{"formula": "AlB2-type chromium diboride", "xc": "r2SCAN", "K0 [GPa]": 227, "expt.": "bulk modulus 230 GPa (powder, high-pressure X-ray diffraction)"}
{"formula": "monoclinic SrIn2(P2S6)2", "sg": "#3", "xc": "r²SCAN+rVV10", "net magnetization [μB/atom]": 0.00}
{"formula": "Ti4NbOs", "sg": "C2/m", "case": "(201) surface", "xc": "r2SCAN", "surface energy per unit area [J/m^2]": 2.32}
{"formula": "brookite titania", "sg": "#61", "xc": "r2SCAN", "surface oxygen vacancy formation energy [eV]": 4.58}
{"formula": "monoclinic Pb2ThHfS6", "sg": "#14", "case": "(110) face", "xc": "r2SCAN", "surface energy per unit area [J/m^2]": 0.48}
{"formula": "rhombohedral Cs2La2S3", "sg": "#166", "xc": "rev-vdW-DF2", "mean atomic volume [Å^3/atom]": 36.0}
{"formula": "hexagonal Na2Sc6Hf3N6", "sg": "#194", "xc": "r²SCAN+rVV10", "volumetric mass density [g cm⁻³]": 5.85, "energy relative to competing phases [meV atom⁻¹]": 79, "E_coh [eV atom⁻¹]": 6.02, "density of states at the Fermi level [per eV per atom]": 0.33}
{"formula": "orthorhombic WTc4CoIr2", "sg": "#38", "xc": "r2SCAN", "elastic shear modulus [GPa]": 163, "elastic modulus (E) [GPa]": 416}